LDA run on InFeO3 in #161, spins alternating (0001) planes (remark: doubtful) finished: theoretical Eg (direct) = 0.221 eV
GW (G0W0 from PBE) run on WSSe in P-3m1 (remark: doubtful) finished: theoretical Eg (direct) = 2.379 eV [lab value: WSSe (alloy, P63/mmc): optical gap = 1.77 eV (1 layer, micro-photoluminescence peak)]
RPBE run on Ga5AlP6 in #6 finished: theoretical Eg (direct) = 1.742 eV
B3PW91 run on SnSi3Ge4 in P-43m, -2.25% biaxial strain in the (111) plane, other dimensions held finished: theoretical Eg (direct) = 1.273 eV
SCAN run on rhodochrosite (MnCO3), -1% biaxial strain in the (10-10) plane finished: theoretical Eg (direct) = 3.321 eV
GGA-PBEsol run on CuPt-ordered Ga2PAs in R3m finished: theoretical Eg (direct) = 0.954 eV [lab value: GaP0.5As0.5 (alloy, F-43m): smallest direct gap = 2.04 eV (polycrystal, 1e+17 carriers per cm³, 300 K, electroreflectance)]
r²SCAN run on ZnIn2S4 in #82 finished: theoretical Eg (direct) = 2.095 eV [lab value: ZnIn2S4 (hexagonal, P63mc): band gap = 2.5 eV (powder, 300 K, UV-Vis diffuse reflectance)]
GGA-PBE run on Se in P3121 finished: theoretical Eg (direct) = 0.469 eV [lab value: smallest direct gap = 1.95 eV (at an unstated temperature)]
PBE+D3(BJ) run on SnSSe in #12, -2% uniaxial strain along [010] finished: theoretical Eg (direct) = 1.059 eV
PBE0@PBE run on W2Se3Te in #156, +1% biaxial strain in the (0001) plane finished: theoretical Eg (direct) = 2.248 eV
PBEsol0 run on NaCl finished: theoretical Eg (direct) = 7.159 eV [lab value: band gap = 8.5 eV (rock-salt, approximate)]
GGA-PBEsol run on SrAl2HfO6 in P4/mmm finished: theoretical Eg (direct) = 2.731 eV